| crystal | symmetry | system | functional | remark | result | experiment |
|---|---|---|---|---|---|---|
| NiRu₂W | No. 123 | -2% strain applied along the [001] axis | r2SCAN | - | mean ε_trans 0.807 % | - |
| Cu₅NiPt₂ | No. 139 | -2% (100) biaxial strain | BEEF-vdW | - | computed band gap 0.00 eV | - |
| GaGe₂Ni₉ | No. 164 | - | PBEsol | - | average volume per atom 11.0 Å3/atom | - |
| As₂In₃N | No. 119 | - | LDA | - | average volume per atom 22.5 Å3/atom | - |
| NbP2 | Immm | - | HSEsol | - | average volume per atom 15.7 Å3/atom | - |
| BiBrCdS₂ | No. 12 | - | r2SCAN+D4 | without LO-TO splitting | highest optical phonon frequency at Γ 307 cm^-1 | - |
| AsGa₅N₂P₂ | No. 160 | - | HSE06 | - | DOS within ~0.2 eV of E_F 0.040 states/eV per atom | - |
| Bi₂GeTe₄ | No. 160 | - | HSE12+SOC | doubtful: the gap is so narrow that the bands may be crossed or inverted | computed minimum vertical band gap 0.117 eV | Bi2GeTe4 (R-3m): band gap = 0.23 eV |
| Al₃Sn | No. 221 | - | r2SCAN+D3(BJ) | - | DOS within ~0.2 eV of E_F 0.395 states/eV per atom; isotropically averaged Drude plasma energy 11.86 eV; direction-averaged ρλ 5.654 10⁻¹⁶ Ω m² | - |
| AlNbO₆PbSr | No. 216 | - | Hartree-Fock | doubtful: it includes the strain energy of another functional's geometry | ΔH_mix relative to Sr₂AlNbO₆ (Fm3̄m) and Pb₂AlNbO₆ (Fm3̄m) 0.650 meV per atom | - |
| 3R-MoTe₂ | - | -1.5% (0001) biaxial strain | GW (G₀W₀@r2SCAN) | - | computed minimum vertical band gap 1.574 eV | unstrained MoTe2 (P63/mmc): smallest direct gap = 1.03 eV (room-temperature photoluminescence) |
| Co₃HfZn₂ | No. 123 | - | HSE06 | doubtful: the cell isn't fully relaxed | DOS within ~0.2 eV of E_F 0.286 states/eV per atom; spin polarization around the Fermi energy 0.17 %; maximum site-projected spin moment 2.018 μB | - |
| AlInLi₂Se₄ | No. 82 | - | r2SCAN+D4 | - | min. optical phonon freq. at Γ (imag. as negative) 71.45 cm^-1; average high-frequency dielectric constant 4.997; long-wavelength refractive index n_∞ averaged over polarisation directions 2.235; refractive index difference n_e − n_o 0.061 | - |
| CaMgS₂ | No. 123 | +2.4% (001) biaxial strain | HSE06 | - | computed minimum vertical band gap 3.058 eV; strain energy 10.23 meV per atom; mean in-plane stress σ_∥ (positive = tensile) 3.186 GPa | - |
| CoFeSb | P4/nmm | - | PBEsol | doubtful: two programs disagree under PBEsol | average volume per atom 14.0 Å3/atom | - |
| OSr | No. 194 | - | r2SCAN | - | average volume per atom 16.9 Å3/atom | OSr (Fm-3m): volume = 17.01 Å³/atom (diffraction) |